Relaxed structures from a DFT study of interstitial B in ZrO2 (P21/c)

They can include metastable forms and reference structures, such as a clean host or a free molecule. Learned potentials proposed many of the starting structures, and made any amorphous part.

A periodic cell (BO96Zr48, charge -3), relaxed in r2SCAN:
145
Lattice="-4.2916 10.4506 -5.2504 -4.2916 -10.4506 -5.2504 -6.8758 0 10.5295" pbc="T T T"
Zr -7.684 0.295 -8.947
O -8.782 -1.397 -7.755
O -6.937 -4.355 -7.076
O -6.932 0.794 -7.038
Zr -10.347 -0.236 -6.759
Zr -8.111 -2.845 -6.351
Zr -8.133 2.376 -6.314
O -6.372 -1.767 -6.074
O -6.339 3.49 -6.048
O -4.491 -9.177 -5.382
O -4.55 -3.946 -5.388
O -4.536 1.268 -5.361
O -4.521 6.495 -5.368
O -9.721 1.233 -5.313
O -9.205 -1.287 -5.122
O -9.247 3.928 -5.012
O -7.331 6.922 -4.456
O -7.356 -3.491 -4.438
O -7.347 1.733 -4.362
Zr -5.58 -7.622 -4.13
Zr -10.791 -2.407 -4.142
Zr -5.611 -2.402 -4.144
Zr -5.626 2.838 -4.145
Zr -5.628 8.058 -4.143
Zr -3.368 -5.082 -3.776
Zr -8.547 -5.006 -3.706
Zr -8.546 0.216 -3.713
Zr -3.393 0.227 -3.719
Zr -8.561 5.434 -3.734
Zr -3.394 5.442 -3.735
O -6.982 -6.184 -3.432
O -11.965 -0.883 -3.439
O -6.809 -0.88 -3.433
O -6.818 4.348 -3.429
O -3.536 -7.443 -3.151
O -5.099 -9.296 -2.736
O -10.176 -3.878 -2.729
O -4.965 -3.796 -2.74
O -10.12 1.34 -2.715
O -4.957 1.351 -2.727
O -4.979 6.544 -2.745
B -4.433 -6.572 -2.515
O -9.642 -1.346 -2.497
O -4.458 -1.307 -2.504
O -9.66 3.88 -2.456
O -4.485 3.88 -2.51
O -12.918 0.879 -1.858
O -7.834 -4.315 -1.825
O -2.543 -4.284 -1.85
O -7.801 0.849 -1.778
O -2.62 0.894 -1.809
O -7.807 6.084 -1.795
Zr -6.007 -5.508 -1.615
Zr -11.212 -0.212 -1.513
Zr -6.05 -0.223 -1.515
Zr -6.064 5.002 -1.522
Zr -3.813 -2.865 -1.124
Zr -8.972 -2.845 -1.099
Zr -8.975 2.389 -1.09
Zr -3.81 2.402 -1.074
Zr -8.984 7.606 -1.088
O -7.296 -6.958 -0.757
O -12.394 -1.735 -0.804
O -7.243 -1.738 -0.806
O -2.092 -1.714 -0.804
O -7.254 3.478 -0.812
O -2.118 3.521 -0.816
O -7.26 8.671 -0.798
O -10.551 -3.957 -0.101
O -5.371 -3.951 -0.103
O -10.52 1.263 -0.103
O -5.419 1.267 -0.112
O -10.564 6.488 -0.092
O -5.408 6.491 -0.116
O -10.074 -6.486 0.11
O -10.078 -1.262 0.137
O -4.91 -1.268 0.114
O -10.064 3.943 0.143
O -4.949 3.955 0.106
O -13.209 1.573 0.691
O -8.246 -8.717 0.827
O -13.368 -3.489 0.835
O -8.222 -3.482 0.835
O -8.225 1.747 0.846
O -3.087 1.706 0.816
O -8.241 6.955 0.839
Zr -6.507 -7.612 1.122
Zr -11.647 -2.384 1.125
Zr -6.473 -2.411 1.092
Zr -11.646 2.824 1.109
Zr -6.492 2.832 1.112
Zr -9.408 -5.009 1.531
Zr -9.402 0.214 1.54
Zr -4.246 0.214 1.53
Zr -9.427 5.436 1.552
O -12.623 4.514 1.729
O -7.69 -6.095 1.847
O -12.84 -0.907 1.847
O -7.668 -0.871 1.806
O -2.57 -0.946 1.84
O -7.687 4.36 1.812
O -10.978 -3.881 2.518
O -5.842 -3.895 2.523
O -10.979 1.34 2.533
O -5.833 1.336 2.508
O -10.945 6.61 2.543
O -10.485 -6.582 2.69
O -5.36 -1.369 2.747
O -5.386 3.874 2.747
O -10.489 -1.347 2.759
O -10.459 3.868 2.785
O -10.496 9.126 2.773
O -8.668 -4.36 3.475
O -3.533 0.83 3.473
O -8.653 0.861 3.463
O -8.662 6.091 3.476
Zr -12.065 -5.448 3.725
Zr -12.085 -0.233 3.75
Zr -6.912 -0.222 3.729
Zr -12.068 5.015 3.74
Zr -6.927 5.009 3.737
Zr -6.929 -5.45 3.758
Zr -9.832 -8.066 4.146
Zr -9.84 -2.83 4.181
Zr -9.842 2.388 4.174
Zr -4.664 2.401 4.153
Zr -9.839 7.633 4.177
O -8.097 -6.98 4.437
O -8.095 -1.738 4.433
O -8.099 3.469 4.438
O -6.268 1.265 5.141
O -10.899 -6.456 5.202
O -10.928 -1.253 5.39
O -5.78 -1.275 5.376
O -10.898 3.956 5.403
O -10.925 9.197 5.411
O -9.116 -3.381 6.097
O -9.082 1.746 6.093
Zr -7.374 -2.391 6.377
Zr -7.34 2.83 6.353
Zr -5.118 0.215 6.774
O -8.517 -0.837 7.084
O -8.531 4.353 7.061
O -6.684 1.347 7.773
Zr -7.774 -0.212 9.019

A periodic cell (BO48Zr24, charge -2, atomic moments summing to 0.7 μB), relaxed in r2SCAN with forces of up to 0.17 eV/Å left:
73
Lattice="6.0144 -5.2253 -5.2696 6.0144 5.2253 -5.2696 3.4302 0 10.5104" pbc="T T T"
O 8.507 0.776 -7.085
Zr 10.291 -0.238 -6.81
Zr 7.304 -2.769 -6.376
Zr 7.364 2.355 -6.388
O 9.117 -1.809 -6.143
O 10.989 1.217 -5.416
O 6.205 -1.175 -5.202
O 6.308 3.957 -5.182
O 11.394 -1.288 -5.15
O 8.134 1.673 -4.533
O 7.789 -3.056 -4.344
Zr 9.95 2.771 -4.272
Zr 9.741 -2.452 -4.173
Zr 12.086 0.182 -3.759
Zr 6.921 0.238 -3.743
O 8.729 -0.783 -3.492
O 10.561 1.343 -2.764
O 5.329 -3.84 -2.739
O 5.367 1.37 -2.74
O 5.854 -1.311 -2.544
O 11.014 -1.309 -2.515
O 5.827 3.9 -2.519
O 7.719 -4.388 -1.87
O 2.466 0.871 -1.751
O 7.714 0.899 -1.841
O 12.86 0.872 -1.827
Zr 9.438 -0.204 -1.566
Zr 14.595 -0.218 -1.55
Zr 4.185 -0.22 -1.384
Zr 6.52 -2.833 -1.18
Zr 6.523 2.409 -1.106
O 3.183 -1.957 -0.971
O 8.299 -1.786 -0.899
O 8.228 3.526 -0.778
O 4.981 1.332 -0.13
O 10.087 1.272 -0.138
O 5.617 -1.351 0.033
O 10.568 -1.263 0.103
O 7.281 -3.531 0.765
O 7.269 1.709 0.808
O 12.401 1.77 0.834
Zr 8.959 -2.394 1.069
B 3.188 -0.236 1.106
Zr 8.974 2.83 1.078
Zr 5.954 0.179 1.5
Zr 11.233 0.217 1.5
Zr 0.963 0.262 1.474
O 7.765 -0.898 1.791
O 12.969 -0.857 1.758
O 7.801 4.333 1.821
O 2.475 -1.233 1.895
O 9.627 -3.874 2.484
O 9.645 1.341 2.493
O 4.56 1.464 2.589
O 10.108 -1.335 2.705
O 10.146 3.876 2.718
O 5.021 -1.362 2.763
O 6.804 0.87 3.449
Zr 3.435 -0.196 3.708
Zr 8.512 -0.196 3.69
Zr 5.657 -2.84 4.156
Zr 5.654 2.428 4.171
O 7.365 -1.737 4.441
O 7.396 3.491 4.433
O 9.171 -3.951 5.102
O 9.183 1.308 5.122
O 4.082 1.26 5.152
O 4.571 -1.267 5.37
O 6.399 1.766 6.104
Zr 8.136 -2.35 6.38
Zr 8.159 2.843 6.358
Zr 5.214 0.224 6.787
O 6.94 -0.835 7.09

A periodic cell (BO48Zr24, charge -1), relaxed in HSE06 with forces of up to 0.48 eV/Å left:
73
Lattice="6.0144 -5.2253 -5.2696 6.0144 5.2253 -5.2696 3.4302 0 10.5104" pbc="T T T"
O 8.511 0.822 -7.085
Zr 10.281 -0.213 -6.802
Zr 7.353 2.367 -6.361
Zr 7.335 -2.776 -6.337
O 9.102 -1.733 -6.084
O 10.996 1.238 -5.401
O 6.199 -1.199 -5.163
O 6.223 3.953 -5.151
O 11.414 -1.257 -5.148
O 8.116 1.736 -4.478
O 7.908 -3.134 -4.319
Zr 9.97 2.765 -4.262
Zr 9.785 -2.362 -4.161
Zr 6.885 -4.965 -3.776
Zr 12.112 0.206 -3.754
Zr 6.914 0.248 -3.723
O 8.719 -0.751 -3.468
O 10.577 1.339 -2.751
O 5.316 -3.818 -2.741
O 5.37 1.38 -2.743
O 10.985 -1.362 -2.524
O 5.844 -1.303 -2.528
O 5.808 3.908 -2.508
O 7.709 -4.395 -1.871
O 7.702 0.898 -1.82
O 12.867 0.896 -1.84
O 2.529 0.977 -1.837
Zr 9.423 -0.195 -1.551
Zr 14.576 -0.215 -1.54
Zr 4.182 -0.195 -1.379
Zr 6.534 -2.819 -1.172
Zr 6.504 2.41 -1.108
O 3.155 -1.931 -0.909
O 8.299 -1.775 -0.876
O 8.231 3.514 -0.799
O 4.988 1.342 -0.121
O 10.089 1.281 -0.134
O 5.629 -1.355 0.06
O 10.555 -1.261 0.121
B 3.008 -0.337 0.74
O 7.299 -3.531 0.76
O 7.273 1.716 0.8
O 12.402 1.752 0.803
Zr 8.966 -2.383 1.089
Zr 8.97 2.82 1.097
Zr 5.989 0.188 1.48
Zr 11.229 0.221 1.515
O 2.514 -1.053 1.836
O 7.767 -0.898 1.815
O 12.943 -0.872 1.795
O 7.802 4.332 1.829
O 9.637 -3.874 2.49
O 4.416 1.318 2.482
O 9.642 1.347 2.497
O 4.94 -1.332 2.749
O 10.094 -1.33 2.745
O 10.131 3.886 2.757
O 6.782 0.89 3.391
Zr 8.514 -0.2 3.706
Zr 3.423 -0.207 3.798
Zr 5.641 2.401 4.149
Zr 5.649 -2.834 4.162
O 7.342 3.502 4.438
O 7.325 -1.692 4.469
O 9.193 -3.94 5.107
O 4.081 1.262 5.14
O 9.192 1.294 5.124
O 4.534 -1.261 5.396
O 6.4 1.732 6.038
Zr 8.106 -2.323 6.392
Zr 8.116 2.836 6.357
Zr 5.213 0.242 6.814
O 6.902 -0.86 7.135

A periodic cell (BO48Zr24, charge -2, net moment 1 μB), relaxed in HSE06 with forces of up to 0.42 eV/Å left:
73
Lattice="6.0144 -5.2253 -5.2696 6.0144 5.2253 -5.2696 3.4302 0 10.5104" pbc="T T T"
O 8.492 0.88 -7.034
Zr 10.195 -0.229 -6.65
Zr 7.364 -2.874 -6.384
Zr 7.311 2.454 -6.375
O 9.185 -1.951 -6.228
O 11 1.325 -5.405
O 11.623 -1.36 -5.233
O 6.294 -1.269 -5.176
O 6.195 4.048 -5.194
O 8.136 -3.561 -4.542
O 7.803 2.163 -4.361
Zr 9.943 -2.445 -4.274
B 9.207 -0.233 -4.16
Zr 9.742 2.776 -4.176
Zr 11.966 0.175 -3.769
Zr 6.988 0.263 -3.795
O 8.489 -1.234 -3.367
O 5.379 -3.855 -2.75
O 5.342 1.389 -2.745
O 10.588 1.467 -2.687
O 11.028 -1.36 -2.497
O 5.816 -1.329 -2.513
O 5.845 3.913 -2.539
O 7.72 -4.317 -1.854
O 7.724 0.848 -1.88
O 2.502 0.788 -1.831
O 12.83 0.879 -1.837
Zr 9.446 -0.194 -1.569
Zr 14.524 -0.199 -1.58
Zr 4.277 -0.236 -1.543
Zr 6.522 2.392 -1.176
Zr 6.522 -2.82 -1.102
O 3.096 -1.794 -0.86
O 8.291 3.451 -0.882
O 8.22 -1.693 -0.769
O 4.981 1.222 -0.15
O 10.108 1.26 -0.124
O 5.371 -1.284 0.126
O 10.572 -1.269 0.107
O 7.276 -3.525 0.794
O 7.289 1.688 0.755
O 12.422 1.753 0.818
Zr 8.968 -2.393 1.074
Zr 8.956 2.831 1.068
Zr 0.909 0.238 1.529
Zr 6.072 0.186 1.513
Zr 11.231 0.223 1.519
O 7.791 -0.902 1.834
O 2.704 -0.797 1.795
O 12.944 -0.846 1.835
O 7.76 4.318 1.805
O 9.656 -3.885 2.485
O 4.555 1.345 2.499
O 9.64 1.35 2.477
O 10.131 -1.348 2.725
O 10.098 3.89 2.713
O 4.991 -1.303 2.764
O 6.853 0.883 3.428
Zr 3.421 -0.205 3.701
Zr 8.576 -0.217 3.717
Zr 5.656 -2.801 4.17
Zr 5.66 2.385 4.157
O 7.385 -1.723 4.446
O 7.356 3.498 4.455
O 9.192 -3.918 5.117
O 4.084 1.271 5.125
O 9.185 1.275 5.092
O 4.544 -1.265 5.381
O 6.396 1.756 6.087
Zr 8.155 -2.382 6.354
Zr 8.132 2.877 6.378
Zr 5.223 0.216 6.773
O 6.945 -0.87 7.044

A periodic cell (BO48Zr24, charge -3), relaxed in HSE06 with forces of up to 0.24 eV/Å left:
73
Lattice="6.0144 -5.2253 -5.2696 6.0144 5.2253 -5.2696 3.4302 0 10.5104" pbc="T T T"
O 8.491 0.758 -7.07
Zr 10.272 -0.265 -6.782
Zr 7.353 2.355 -6.384
O 9.065 -1.849 -6.13
O 10.958 1.227 -5.418
O 6.185 -1.163 -5.199
O 6.312 3.955 -5.176
O 11.369 -1.294 -5.144
O 8.132 1.674 -4.53
O 7.654 -3.042 -4.345
Zr 9.61 -2.67 -4.227
Zr 4.746 2.841 -4.137
Zr 12.035 0.175 -3.752
Zr 6.954 0.223 -3.727
O 8.732 -0.87 -3.456
O 10.539 1.38 -2.781
O 5.315 -3.859 -2.746
O 5.393 1.37 -2.745
O 5.832 -1.319 -2.539
O 5.816 3.906 -2.511
O 11.099 -1.177 -2.384
O 7.699 -4.342 -1.886
O 7.731 0.908 -1.865
O 12.879 0.923 -1.859
O 2.443 0.888 -1.786
Zr 9.443 -0.219 -1.568
Zr 14.571 -0.212 -1.571
Zr 4.138 -0.221 -1.371
Zr 6.486 -2.832 -1.17
Zr 6.54 2.421 -1.092
O 3.164 -1.973 -0.987
O 8.266 -1.768 -0.87
O 8.228 3.543 -0.784
O 4.982 1.331 -0.139
O 10.104 1.269 -0.143
O 5.58 -1.348 0.037
O 10.534 -1.262 0.15
O 7.256 -3.535 0.75
O 7.282 1.708 0.781
O 12.409 1.747 0.832
Zr 3.903 -2.385 0.993
Zr 8.968 2.859 1.044
Zr 8.918 -2.395 1.063
B 3.272 -0.109 1.149
Zr 5.925 0.199 1.528
Zr 11.231 0.221 1.516
Zr 0.984 0.264 1.462
O 7.741 -0.896 1.812
O 12.948 -0.886 1.8
O 7.775 4.327 1.828
O 2.476 -1.18 1.911
O 9.617 -3.872 2.467
O 9.658 1.353 2.485
O 4.649 1.601 2.643
O 10.072 -1.337 2.717
O 10.121 3.886 2.715
O 5.062 -1.365 2.774
O 6.824 0.896 3.458
Zr 3.445 -0.124 3.567
Zr 8.491 -0.186 3.695
Zr 10.674 -2.772 4.098
Zr 5.648 -2.833 4.154
Zr 5.662 2.475 4.215
O 7.358 -1.727 4.465
O 7.405 3.524 4.48
O 9.145 -3.961 5.071
O 9.192 1.316 5.12
O 4.093 1.281 5.159
O 4.577 -1.27 5.373
O 6.425 1.759 6.107
Zr 8.128 -2.345 6.385
Zr 5.203 0.228 6.761
O 6.917 -0.847 7.097

A periodic cell (BO48Zr24, charge -1), relaxed in DD-RSH-CAM with forces of up to 0.18 eV/Å left:
73
Lattice="6.0144 -5.2253 -5.2696 6.0144 5.2253 -5.2696 3.4302 0 10.5104" pbc="T T T"
O 8.529 0.849 -7.116
Zr 10.275 -0.217 -6.8
Zr 7.354 2.357 -6.367
Zr 7.345 -2.776 -6.334
O 9.093 -1.704 -6.063
O 11.006 1.239 -5.408
O 11.402 -1.258 -5.131
O 6.179 -1.201 -5.148
O 6.205 3.948 -5.137
O 8.126 1.701 -4.502
O 7.918 -3.136 -4.345
Zr 9.969 2.751 -4.265
Zr 9.78 -2.353 -4.154
Zr 12.126 0.207 -3.755
Zr 6.916 0.252 -3.721
O 8.701 -0.778 -3.433
O 10.596 1.332 -2.763
O 5.395 1.394 -2.758
O 5.324 -3.806 -2.744
O 10.966 -1.36 -2.504
O 5.823 -1.289 -2.515
O 5.795 3.918 -2.497
O 7.722 -4.379 -1.893
O 12.891 0.923 -1.868
O 7.717 0.925 -1.843
O 2.54 0.991 -1.847
Zr 9.417 -0.197 -1.544
Zr 14.575 -0.221 -1.536
Zr 4.17 -0.197 -1.37
Zr 6.535 -2.811 -1.17
Zr 6.515 2.407 -1.114
O 3.13 -1.914 -0.875
O 8.278 -1.745 -0.845
O 8.22 3.537 -0.786
O 5.009 1.328 -0.137
O 10.109 1.283 -0.148
O 5.615 -1.374 0.067
O 10.538 -1.263 0.139
O 7.315 -3.557 0.738
B 2.996 -0.352 0.739
O 7.287 1.696 0.77
O 12.421 1.725 0.774
Zr 8.959 -2.382 1.093
Zr 8.965 2.821 1.094
Zr 5.995 0.191 1.481
Zr 11.236 0.222 1.512
Zr 0.874 0.26 1.491
O 2.519 -1.054 1.823
O 7.753 -0.921 1.838
O 12.927 -0.899 1.821
O 7.784 4.299 1.855
O 9.656 -3.881 2.47
O 4.434 1.319 2.472
O 9.658 1.343 2.483
O 4.929 -1.327 2.754
O 10.075 -1.329 2.764
O 10.113 3.884 2.766
O 6.797 0.916 3.367
Zr 8.505 -0.205 3.709
Zr 3.417 -0.202 3.801
Zr 5.652 2.4 4.146
Zr 5.659 -2.836 4.155
O 7.304 -1.665 4.492
O 7.325 3.53 4.468
O 9.217 -3.949 5.096
O 4.098 1.266 5.12
O 9.203 1.294 5.105
O 4.514 -1.258 5.405
O 6.413 1.706 6.019
Zr 8.098 -2.316 6.397
Zr 8.11 2.838 6.36
Zr 5.221 0.244 6.81
O 6.886 -0.882 7.16

A periodic cell (BO48Zr24, charge -2, net moment 1 μB), relaxed in DD-RSH-CAM with forces of up to 0.21 eV/Å left:
73
Lattice="6.0144 -5.2253 -5.2696 6.0144 5.2253 -5.2696 3.4302 0 10.5104" pbc="T T T"
O 8.512 0.9 -7.048
Zr 10.175 -0.24 -6.638
Zr 7.362 -2.884 -6.394
Zr 7.328 2.454 -6.372
O 9.173 -1.949 -6.21
O 11.002 1.308 -5.416
O 11.606 -1.379 -5.226
O 6.276 -1.276 -5.165
O 6.181 4.039 -5.174
O 8.136 -3.586 -4.562
O 7.853 2.135 -4.399
Zr 9.933 -2.468 -4.277
Zr 9.758 2.818 -4.177
B 9.189 -0.271 -4.124
Zr 11.965 0.177 -3.766
Zr 6.994 0.257 -3.802
O 8.488 -1.264 -3.352
O 5.408 -3.843 -2.769
O 5.351 1.404 -2.751
O 10.601 1.488 -2.709
O 5.799 -1.325 -2.5
O 11.026 -1.346 -2.485
O 5.823 3.926 -2.527
O 7.731 -4.298 -1.871
O 2.518 0.816 -1.861
O 7.719 0.851 -1.89
O 12.847 0.906 -1.869
Zr 9.425 -0.19 -1.571
Zr 14.514 -0.204 -1.579
Zr 4.276 -0.234 -1.549
Zr 6.519 2.402 -1.172
Zr 6.531 -2.829 -1.11
O 8.276 3.476 -0.857
O 3.094 -1.75 -0.84
O 8.21 -1.685 -0.757
O 4.996 1.216 -0.156
O 10.123 1.264 -0.143
O 5.365 -1.283 0.142
O 10.555 -1.278 0.13
O 7.305 1.67 0.736
O 7.278 -3.542 0.763
O 12.437 1.722 0.789
Zr 8.958 -2.392 1.073
Zr 8.951 2.831 1.072
Zr 0.906 0.241 1.532
Zr 6.088 0.196 1.516
Zr 11.236 0.224 1.512
O 2.689 -0.817 1.825
O 7.747 4.301 1.82
O 7.777 -0.926 1.856
O 12.928 -0.868 1.86
O 9.67 -3.885 2.474
O 4.571 1.347 2.492
O 9.663 1.346 2.459
O 10.114 -1.345 2.737
O 10.082 3.892 2.733
O 4.984 -1.28 2.783
O 6.879 0.921 3.397
Zr 3.415 -0.205 3.713
Zr 8.571 -0.219 3.721
Zr 5.661 -2.804 4.161
Zr 5.664 2.391 4.155
O 7.366 -1.692 4.472
O 7.333 3.531 4.481
O 9.2 -3.923 5.096
O 4.101 1.268 5.115
O 9.213 1.271 5.08
O 4.529 -1.269 5.397
O 6.417 1.725 6.055
Zr 8.149 -2.381 6.354
Zr 8.123 2.885 6.384
Zr 5.228 0.217 6.77
O 6.929 -0.897 7.065

A periodic cell (BO48Zr24, charge -3), relaxed in DD-RSH-CAM with forces of up to 0.25 eV/Å left:
73
Lattice="6.0144 -5.2253 -5.2696 6.0144 5.2253 -5.2696 3.4302 0 10.5104" pbc="T T T"
O 8.506 0.78 -7.096
Zr 10.273 -0.264 -6.789
Zr 7.347 2.345 -6.392
O 9.068 -1.822 -6.125
O 10.975 1.219 -5.429
O 6.166 -1.167 -5.182
O 6.297 3.952 -5.16
O 11.346 -1.301 -5.125
O 8.126 1.656 -4.546
O 7.7 -3.062 -4.393
Zr 9.633 -2.62 -4.235
Zr 4.742 2.846 -4.134
Zr 6.947 0.227 -3.722
Zr 12.046 0.181 -3.748
O 8.721 -0.881 -3.436
O 5.33 -3.849 -2.758
O 5.424 1.382 -2.761
O 10.555 1.383 -2.793
O 5.816 -1.312 -2.529
O 5.8 3.907 -2.492
O 11.089 -1.163 -2.371
O 7.703 -4.332 -1.908
O 7.739 0.921 -1.877
O 12.892 0.948 -1.882
O 2.456 0.903 -1.791
Zr 9.437 -0.22 -1.561
Zr 14.565 -0.213 -1.566
Zr 4.114 -0.229 -1.356
Zr 6.486 -2.827 -1.169
Zr 6.552 2.415 -1.096
O 3.154 -1.974 -0.969
O 8.256 -1.747 -0.848
O 8.22 3.549 -0.774
O 10.116 1.264 -0.156
O 4.979 1.321 -0.143
O 5.561 -1.369 0.046
O 10.523 -1.267 0.163
O 7.271 -3.555 0.728
O 7.28 1.697 0.757
O 12.427 1.72 0.806
Zr 3.889 -2.407 0.988
Zr 8.957 2.863 1.045
Zr 8.911 -2.397 1.062
B 3.275 -0.142 1.168
Zr 0.998 0.269 1.449
Zr 5.921 0.195 1.534
Zr 11.236 0.223 1.513
O 7.728 -0.918 1.829
O 12.935 -0.905 1.816
O 7.762 4.309 1.847
O 2.475 -1.199 1.926
O 9.639 -3.872 2.45
O 9.672 1.352 2.473
O 4.657 1.617 2.629
O 10.054 -1.333 2.732
O 10.1 3.889 2.733
O 5.062 -1.351 2.795
O 6.836 0.92 3.431
Zr 3.434 -0.116 3.559
Zr 8.477 -0.191 3.696
Zr 10.684 -2.771 4.093
Zr 5.651 -2.829 4.156
Zr 5.67 2.474 4.214
O 7.334 -1.697 4.492
O 7.391 3.552 4.504
O 9.169 -3.961 5.054
O 4.115 1.284 5.145
O 9.197 1.315 5.101
O 4.568 -1.286 5.409
O 6.442 1.731 6.086
Zr 8.118 -2.339 6.391
Zr 5.208 0.225 6.758
O 6.902 -0.867 7.125

A periodic cell (BO48Zr24, charge -2, net moment 1 μB), relaxed in HSE06 with forces of up to 0.28 eV/Å left:
73
Lattice="6.0144 -5.2253 -5.2696 6.0144 5.2253 -5.2696 3.4302 0 10.5104" pbc="T T T"
O 8.516 0.792 -7.101
Zr 10.287 -0.236 -6.815
Zr 7.315 -2.771 -6.37
Zr 7.367 2.354 -6.385
O 9.112 -1.788 -6.128
O 11.001 1.218 -5.421
O 6.194 -1.176 -5.193
O 6.291 3.954 -5.175
O 11.385 -1.284 -5.144
O 8.135 1.66 -4.546
O 7.807 -3.065 -4.362
Zr 9.94 2.774 -4.275
Zr 9.739 -2.445 -4.178
Zr 12.092 0.185 -3.754
Zr 6.924 0.24 -3.737
O 8.719 -0.797 -3.474
O 10.573 1.343 -2.77
O 5.344 -3.838 -2.746
O 5.382 1.371 -2.748
O 5.841 -1.311 -2.538
O 11.004 -1.3 -2.505
O 5.814 3.901 -2.513
O 7.722 -4.378 -1.881
O 7.721 0.911 -1.853
O 2.475 0.884 -1.764
O 12.87 0.887 -1.843
Zr 9.431 -0.204 -1.568
Zr 14.59 -0.218 -1.553
Zr 4.171 -0.225 -1.381
Zr 6.526 -2.83 -1.176
Zr 6.527 2.407 -1.106
O 3.173 -1.95 -0.958
O 8.291 -1.771 -0.882
O 8.221 3.534 -0.766
O 4.987 1.326 -0.136
O 10.102 1.269 -0.145
O 5.604 -1.359 0.036
O 10.558 -1.264 0.112
O 7.289 -3.54 0.754
O 7.273 1.699 0.79
O 12.412 1.75 0.815
Zr 8.954 -2.394 1.066
B 3.19 -0.244 1.117
Zr 8.966 2.829 1.074
Zr 5.95 0.178 1.506
Zr 11.237 0.217 1.507
Zr 0.982 0.261 1.469
O 7.758 -0.909 1.803
O 12.959 -0.872 1.774
O 7.792 4.32 1.835
O 2.475 -1.244 1.906
O 9.641 -3.874 2.476
O 9.657 1.34 2.487
O 4.571 1.472 2.58
O 10.095 -1.337 2.715
O 10.13 3.878 2.724
O 5.016 -1.361 2.77
O 6.815 0.883 3.431
Zr 3.43 -0.195 3.696
Zr 8.504 -0.197 3.687
Zr 5.662 -2.837 4.159
Zr 5.659 2.424 4.171
O 7.385 3.506 4.45
O 7.356 -1.724 4.456
O 9.187 -3.952 5.093
O 4.094 1.259 5.145
O 9.194 1.306 5.114
O 4.556 -1.27 5.38
O 6.407 1.751 6.086
Zr 8.129 -2.347 6.377
Zr 8.153 2.839 6.356
Zr 5.222 0.223 6.79
O 6.931 -0.849 7.105

A periodic cell (BO48Zr24, charge -2, net moment 1 μB), relaxed in DD-RSH-CAM with forces of up to 0.17 eV/Å left:
73
Lattice="6.0144 -5.2253 -5.2696 6.0144 5.2253 -5.2696 3.4302 0 10.5104" pbc="T T T"
O 8.531 0.818 -7.132
Zr 10.289 -0.23 -6.818
Zr 7.331 -2.775 -6.368
Zr 7.362 2.345 -6.392
O 9.105 -1.748 -6.11
O 11.011 1.22 -5.424
O 6.183 -1.19 -5.172
O 6.272 3.948 -5.164
O 11.379 -1.282 -5.129
O 8.14 1.634 -4.567
O 7.858 -3.098 -4.399
Zr 9.932 2.76 -4.272
Zr 9.761 -2.406 -4.177
Zr 12.103 0.195 -3.753
Zr 6.922 0.239 -3.738
O 8.704 -0.816 -3.445
O 8.479 3.958 -3.354
O 5.351 -3.819 -2.751
O 10.588 1.345 -2.778
O 5.408 1.383 -2.773
O 5.829 -1.304 -2.527
O 10.998 -1.282 -2.487
O 5.795 3.902 -2.5
O 7.719 -4.369 -1.896
O 7.732 0.927 -1.872
O 12.893 0.919 -1.872
O 2.499 0.9 -1.78
Zr 9.429 -0.206 -1.557
Zr 14.587 -0.218 -1.549
Zr 4.164 -0.241 -1.373
Zr 6.521 -2.824 -1.171
Zr 6.529 2.396 -1.107
O 3.158 -1.945 -0.937
O 8.277 -1.753 -0.86
O 8.208 3.542 -0.752
O 10.116 1.27 -0.157
O 4.99 1.308 -0.148
O 5.59 -1.378 0.047
O 10.545 -1.27 0.126
O 7.306 -3.554 0.735
O 7.282 1.683 0.766
O 12.428 1.728 0.785
Zr 8.954 -2.392 1.071
B 3.165 -0.277 1.144
Zr 8.961 2.834 1.074
Zr 5.951 0.174 1.503
Zr 11.242 0.219 1.5
Zr 0.972 0.258 1.469
O 7.749 -0.926 1.824
O 12.943 -0.894 1.795
O 7.779 4.301 1.856
O 9.663 -3.877 2.46
O 9.671 1.34 2.474
O 4.586 1.485 2.555
O 10.082 -1.333 2.733
O 10.113 3.881 2.741
O 5.009 -1.347 2.787
O 6.832 0.905 3.4
Zr 3.412 -0.188 3.694
Zr 8.501 -0.203 3.693
Zr 5.664 -2.832 4.154
Zr 5.659 2.418 4.161
O 7.336 -1.695 4.481
O 7.365 3.532 4.468
O 9.211 -3.952 5.081
O 4.109 1.261 5.128
O 9.202 1.304 5.098
O 4.541 -1.275 5.398
O 6.422 1.725 6.057
Zr 8.119 -2.34 6.385
Zr 8.146 2.846 6.353
Zr 5.221 0.223 6.785
O 6.912 -0.869 7.129
